{"formula": "γ-In₂Se₃", "observed": "In2Se3 (phase not stated): electronic permittivity = 9.53", "xc": "r2SCAN with independent particles and HSE06's gap", "variation of the optical absorption onset with polarisation [eV]": 0.11, "IPA optical dielectric constant": 6.82, "theoretical maximum solar cell efficiency for a film 500 nm thick [%]": 19.8, "abs. coeff. (589 nm) [per μm]": 1.03}
{"formula": "rutile GeO₂", "case": "gap: HSE06, wavelength: 589, thickness: 500", "observed": "electronic permittivity = 4.1 (in the basal plane)", "xc": "r2SCAN with independent particles and HSE06's gap", "variation of the optical absorption onset with polarisation [eV]": 0.93, "abs. coeff. (589 nm) [per μm]": 0.00, "theoretical maximum solar cell efficiency for a film 500 nm thick [%]": 0.0, "IPA optical dielectric constant": 3.65, "Abbe number V_d": 52.8}
{"formula": "2H-CuScO2", "sg": "P63/mmc", "case": "gap: HSE06, wavelength: 589, thickness: 500", "xc": "r2SCAN with independent particles and HSE06's gap", "variation of the optical absorption onset with polarisation [eV]": 0.18, "abs. coeff. (589 nm) [per μm]": 0.00, "theoretical maximum solar cell efficiency for a film 500 nm thick [%]": 0.4, "IPA optical dielectric constant": 4.82, "Abbe number V_d": 14.9}
{"formula": "Fe1 O6 V2", "sg": "C2/c, #15", "xc": "r2SCAN+U with independent particles and r2SCAN+U's gap", "variation of the optical absorption onset with polarisation [eV]": 0.03, "IPA optical dielectric constant": 5.45, "abs. coeff. (589 nm) [per μm]": 3.48, "theoretical maximum solar cell efficiency for a film 50 nm thick [%]": 11.2}
{"formula": "Bi1 Sc1 Se3", "sg": "Pnma, #62", "case": "gap: HSE06, wavelength: 589, thickness: 500", "xc": "r2SCAN+rVV10 with independent particles and HSE06's gap", "variation of the optical absorption onset with polarisation [eV]": 0.16, "abs. coeff. (589 nm) [per μm]": 1.38, "theoretical maximum solar cell efficiency for a film 500 nm thick [%]": 17.8, "IPA optical dielectric constant": 9.94}
{"formula": "AgMgInTe3", "sg": "Cm", "xc": "r2SCAN+rVV10 with independent particles and HSE06's gap", "variation of the optical absorption onset with polarisation [eV]": 0.38, "IPA optical dielectric constant": 7.32, "theoretical maximum solar cell efficiency for a film 500 nm thick [%]": 27.8, "abs. coeff. (589 nm) [per μm]": 6.31}
{"formula": "popovite (Cu₅O₂(AsO₄)₂)", "xc": "r2SCAN+U with independent particles and r2SCAN+U's gap", "variation of the optical absorption onset with polarisation [eV]": 0.08, "IPA optical dielectric constant": 4.53, "abs. coeff. (589 nm) [per μm]": 2.65, "theoretical maximum solar cell efficiency for a film 30 nm thick [%]": 7.08}
{"formula": "Hf1 O8 Sr6", "sg": "Fm3̄m, #225", "case": "gap: G0W0, wavelength: 193, thickness: 500", "xc": "r2SCAN with independent particles and G0W0's gap", "variation of the optical absorption onset with polarisation [eV]": 0.00, "abs. coeff. (193 nm) [per μm]": 18.86, "theoretical maximum solar cell efficiency for a film 500 nm thick [%]": 0.0, "IPA optical dielectric constant": 3.13, "Abbe number V_d": 47.1}
{"formula": "Ga1 N1 O2 Zn2", "sg": "Cmc2₁, #36", "xc": "r2SCAN with independent particles and HSE06's gap", "variation of the optical absorption onset with polarisation [eV]": 0.27, "IPA optical dielectric constant": 4.18, "theoretical maximum solar cell efficiency for a film 500 nm thick [%]": 12.0}
{"formula": "Hf3 O8 Sr2", "sg": "C2/m, #12", "case": "gap: HSE06, wavelength: 589, thickness: 500", "xc": "r2SCAN with independent particles and HSE06's gap", "variation of the optical absorption onset with polarisation [eV]": 0.07, "abs. coeff. (589 nm) [per μm]": 0.00, "theoretical maximum solar cell efficiency for a film 500 nm thick [%]": 0.0, "IPA optical dielectric constant": 3.47, "Abbe number V_d": 46.7}
{"formula": "Sb2 Se3", "sg": "Pnma, #62", "observed": "electronic permittivity = 13.7 (in the basal plane)", "xc": "r2SCAN with independent particles and HSE06's gap", "variation of the optical absorption onset with polarisation [eV]": 0.18, "IPA optical dielectric constant": 17.45, "theoretical maximum solar cell efficiency for a film 500 nm thick [%]": 31.7, "abs. coeff. (589 nm) [per μm]": 33.26}
{"formula": "Bi1 In1 O3", "sg": "Pna2₁, #33", "case": "gap: own, wavelength: 589, thickness: 500", "xc": "r2SCAN with independent particles and r2SCANh's gap", "variation of the optical absorption onset with polarisation [eV]": 0.03, "abs. coeff. (589 nm) [per μm]": 0.00, "theoretical maximum solar cell efficiency for a film 500 nm thick [%]": 0.0, "IPA optical dielectric constant": 5.10, "Abbe number V_d": 20.6}